Cd6Se5Te in R3 | bond-order (force field) | G_Hill 15.67 GPa | VRH-averaged elastic modulus E 41.95 GPa | elastic tensor component C11 63.15 GPa | elastic tensor component C12 34.18 GPa | elastic tensor component C13 30.89 GPa | elastic tensor component C33 72.64 GPa
LiRhAl2 in Fm-3m | PET-OMAD-S (machine-learned potential) | G_Hill 55.68 GPa | VRH-averaged elastic modulus E 144.0 GPa | elastic tensor component C11 147.9 GPa | elastic tensor component C12 100.3 GPa | elastic tensor component C44 97.15 GPa | Poisson's ratio (Hill) 0.293
Cd2AsBr in P3m1 | PET-OMat-S (machine-learned potential) | G_Hill 8.91 GPa | VRH-averaged elastic modulus E 23.42 GPa | elastic tensor component C11 53.94 GPa | elastic tensor component C12 29.82 GPa | elastic tensor component C13 7.79 GPa | elastic tensor component C33 21.36 GPa
InAlN2 in P3m1 | SevenNet-0 (machine-learned potential) | G_Hill 76.03 GPa | VRH-averaged elastic modulus E 197.7 GPa | elastic tensor component C11 266.1 GPa | elastic tensor component C12 118.1 GPa | elastic tensor component C13 96.98 GPa | elastic tensor component C33 327.6 GPa
InGa2Sb3 in P6_3mc | PBEsol | G_Hill 23.79 GPa | VRH-averaged elastic modulus E 61.09 GPa | elastic tensor component C11 79.64 GPa | elastic tensor component C12 32.95 GPa | elastic tensor component C13 25.51 GPa | elastic tensor component C33 97.88 GPa
Sc2GaAl3N6 in Cm | PET-OMAD-S+D3(BJ) (machine-learned potential) | G_Hill 175.5 GPa | VRH-averaged elastic modulus E 419.0 GPa | Poisson's ratio (Hill) 0.194 | longitudinal wave velocity of the polycrystalline aggregate 9.795 km s⁻¹ | shear sound speed (polycrystalline) 6.036 km s⁻¹ | Debye temperature from elastic constants 941.9 K
zinc-blende InP in F-43m | GFN1-xTB (tight binding) | G_Hill 25.82 GPa | VRH-averaged elastic modulus E 68.76 GPa | elastic tensor component C11 91.24 GPa | elastic tensor component C12 56.44 GPa | elastic tensor component C44 33.64 GPa | Poisson's ratio (Hill) 0.332 [observed: shear modulus 36.5 GPa (zincblende, isotropic polycrystal average), Young's modulus 89 GPa, C11 101.1 GPa (298 K), C12 57.6 GPa (single crystal, 298 K), C44 46 GPa, Poisson's ratio 0.36]
ordered Mg0.5Zn0.5O in R-3m | rigid-ion Morse (force field) | G_Hill 106.8 GPa | VRH-averaged elastic modulus E 267.1 GPa | energy per atom referenced to the Cm structure -95.27 meV per atom | Poisson's ratio (Hill) 0.251 | longitudinal wave velocity of the polycrystalline aggregate 7.685 km s⁻¹ | shear sound speed (polycrystalline) 4.430 km s⁻¹
SnCl4 in P-43m | r2SCAN+D3(BJ) | G_Hill 5.10 GPa | VRH-averaged elastic modulus E 12.43 GPa | elastic tensor component C11 12.74 GPa | elastic tensor component C12 4.66 GPa | elastic tensor component C44 5.97 GPa
Mg2ReB6 in P6/mmm | PET-OMat-S (machine-learned potential) | G_Hill 138.7 GPa | VRH-averaged elastic modulus E 332.7 GPa | elastic tensor component C11 497.9 GPa | elastic tensor component C12 103.5 GPa | elastic tensor component C13 38.37 GPa | elastic tensor component C33 344.6 GPa
MgO in P4_2/mnm, in the unit cell of ZnO | PET-OMat-S (machine-learned potential) | G_Hill 43.36 GPa | VRH-averaged elastic modulus E 113.9 GPa | elastic tensor component C11 128.2 GPa | elastic tensor component C12 83.54 GPa | elastic tensor component C13 76.56 GPa | elastic tensor component C33 197.0 GPa [observed: unstrained MgO (Fm-3m): Young's modulus 310 GPa (ceramic, typical value); unstrained MgO (cubic, Fm-3m): shear modulus 128 GPa (polycrystal, 293 K)]
In3AlO6 in R3 | SevenNet-l3i5 (machine-learned potential) | G_Hill 71.55 GPa | VRH-averaged elastic modulus E 187.4 GPa | elastic tensor component C11 293.9 GPa | elastic tensor component C12 143.6 GPa | elastic tensor component C13 99.94 GPa | elastic tensor component C33 227.6 GPa
RuCu3Al8 in C2 | MACE-MPA-0 (machine-learned potential) | G_Hill 41.78 GPa | VRH-averaged elastic modulus E 111.6 GPa | Poisson's ratio (Hill) 0.336 | longitudinal wave velocity of the polycrystalline aggregate 6.038 km s⁻¹ | shear sound speed (polycrystalline) 3.001 km s⁻¹ | Debye temperature from elastic constants 405.3 K
ReMoO6 in P4mm | PET-MAD-S 1.6 (machine-learned potential) | G_Hill 85.96 GPa | VRH-averaged elastic modulus E 219.8 GPa | elastic tensor component C11 338.9 GPa | elastic tensor component C12 207.0 GPa | elastic tensor component C13 101.8 GPa | elastic tensor component C33 161.6 GPa
ordered Ga0.5Al0.5Sb in R3m | PBEsol | G_Hill 29.92 GPa | VRH-averaged elastic modulus E 75.50 GPa | elastic tensor component C11 97.82 GPa | elastic tensor component C12 32.86 GPa | elastic tensor component C13 27.50 GPa
rock-salt CaTe in Fm-3m | PET-OMat-S (machine-learned potential) | G_Hill 23.53 GPa | VRH-averaged elastic modulus E 58.67 GPa | elastic tensor component C11 83.52 GPa | elastic tensor component C12 16.15 GPa | elastic tensor component C44 18.45 GPa | Poisson's ratio (Hill) 0.247